Calculated properties

compound	symmetry	experimental value	theory	remark	result
neodymium orthoferrite (NdFeO3)	-	ordered moment = 4.57 μB (for Fe, 43 K)	rVV10	4f moments left out	Fe spin moment 3.52 Bohr magnetons
indium vanadate	Cmcm, No. 63	-	optB86b-vdW	-	ΔHf -2.18 eV per atom
γ-tungsten trioxide	-	formation enthalpy = -201.45 kcal/mol (298 K, yellow form)	RPBE	-	ΔHf -2.04 eV per atom
Co3Al2Si3O12	Ia-3d	-	MS2	-	B0 185 GPa
rhombohedral titanium trifluoride	-	formation enthalpy = -1435.5 kJ/mol (298.15 K)	MS2	-	ΔHf -3.40 eV per atom
K3Cr2P3S12	P21/c, No. 14	-	r²SCAN	in its own antiferromagnetic order	magnetic moment per atom 0.00 Bohr magnetons per atom
wolframite-type indium niobate	-	-	vdW-DF2	-	ΔHf -2.51 eV per atom
manganese(II) bromide	P-3m1, No. 164	formation enthalpy = -384.9 kJ/mol (hexagonal, 298 K)	RPBE	-	ΔHf -0.87 eV per atom
fcc yttrium dihydride	-	a = 5.205 Å	HSEsol	-	unit cell dimension a 5.153 Å
indium antimonide-I	-	zone-centre TO phonon = 185 cm⁻¹ (zincblende, k = 0)	MS2	-	zone-center TO phonon frequency 172 cm-1
lanthanum calcium oxyborate	Cm, No. 8	-	revTPSS	-	ΔHf -2.99 eV per atom
A15 V3Ir	Pm-3n, No. 223	-	vdW-DF-cx	-	ΔHf -0.50 eV per atom
In4(P2S6)3	P21/c, No. 14	-	HSE	-	computed minimum direct band gap 2.57 eV
uranium trisilicide	Pm-3m, No. 221	formation enthalpy = -130.6 kJ/mol (298 K)	LAK	-	ΔHf -0.22 eV per atom
Sr-122	I4/mmm, No. 139	-	B3LYP	-	computed minimum direct band gap 1.26 eV
strontium copper oxychloride	I4/mmm, No. 139	a = 3.972, c = 15.613 Å (K2NiF4-type body-centred tetragonal, 300 K, neutron diffraction)	HSEsol	-	unit cell dimension a 3.923 Å; unit cell dimension c 15.528 Å